DFT results

Q: What does HSE give for orthorhombic K3F2Br (space group Immm, no. 71) (uniaxial [100] strain of +1.5%)?
A: The calculated direct gap E_g,dir is 5.831 eV, the strain energy is 0.374 meV/atom and the uniaxial normal stress (compression negative) is 0.307 GPa.

Q: What does HISS+SOC give for orthorhombic selenium(IV) oxide (space group Aea2, no. 41)?
A: The calculated VBM–CBM gap is 3.15 eV.

Task: estimate the vdW-DF2 result for Ba2LuAsO6 (space group Fm-3m).
Answer: minimum optical phonon frequency ω_min at the Γ point (imaginary modes negative) 119.2 cm^-1

Q: What does BEEF-vdW give for trigonal K2RuO2F (space group P-3m1, no. 164)?
A: The heat of formation is -1.60 eV per atom.

Q: What does GGA-PBEsol give for MgCd2WO6 (space group R3) (at 10 GPa)?
A: The average volume per atom is 10.9 Å^3/atom.

Task: estimate the LAK result for monoclinic ordered Mg0.25Zn0.5Cd0.25S0.25Te0.75 (space group Pm, no. 6) (remark: doubtful: it includes the strain energy of another functional's geometry).
Answer: heat of formation -0.79 eV per atom

Task: estimate the GGA-PBEsol result for rhombohedral cobalt metastannate (space group R-3, no. 148).
Answer: electronic density of states near the Fermi level (within about 0.2 eV) 0.736 states/eV per atom, spin polarization near E_F -99.20 % and largest atomic spin magnetic moment 2.540 μ_B

Q: What does PET-OMat-S (machine-learned potential) give for In3AlN2As2 (space group Cm)?
A: The minimum optical phonon frequency ω_min at the Γ point (imaginary modes negative) is 39.77 cm^-1.

Q: What does r²SCAN give for triclinic ordered MgSi1.5Ge0.5O5 (space group P-1, no. 2)?
A: The calculated VBM–CBM gap is 4.98 eV.

In experiments on unstrained AgAlTe2 (I-42d), the volume is 29.31 Å³/atom (diffraction).
Task: estimate the PET-OMAD-S (machine-learned potential) result for chalcopyrite silver aluminium telluride (uniaxial [110] strain of -1.6%).
Answer: average volume per atom 29.9 Å^3/atom

Task: estimate the r²SCAN+D4 result for monoclinic ordered Cs1.5Rb0.5CuP (space group Pm, no. 6) (remark: doubtful).
Answer: one-third of the trace of the high-frequency dielectric tensor 6.092 and directionally averaged long-wavelength refractive index 2.468

Q: What does GGA-PBEsol give for orthorhombic HfAu4Zn (space group Cmmm, no. 65)?
A: The B_0 is 161 GPa.

Task: estimate the BEEF-vdW result for monoclinic AlGaS3 (space group Cc, no. 9).
Answer: directionally averaged hole effective mass (harmonic mean) 1.658 mₑ, shear modulus (VRH average) 24.15 GPa, Hill Young's modulus E_H 58.08 GPa, maximum zone-centre phonon frequency ω_max of the modelled cell 480.5 cm^-1, E_mix (ref. Ga2S3 and Al2S3, both Cc) 2.853 meV/atom and polycrystalline Poisson's ratio ν (Hill average) 0.202

Task: estimate the r²SCAN result for orthorhombic AgTlS (space group Pnma, no. 62) (remark: without LO-TO splitting).
Answer: highest optical phonon frequency at Γ 266 cm^-1

Task: estimate the GGA-PBEsol result for rhombohedral Ga4AlBN6 (space group R3, no. 146) (uniaxial [0001] strain of -1%).
Answer: minimum optical phonon frequency ω_min at the Γ point (imaginary modes negative) 160.5 cm^-1, one-third of the trace of the high-frequency dielectric tensor 5.566, directionally averaged long-wavelength refractive index 2.359 and n_e − n_o 0.052

Task: estimate the GGA-PBEsol result for TiCuZnCd (space group Pmmm).
Answer: average volume per atom 15.3 Å^3/atom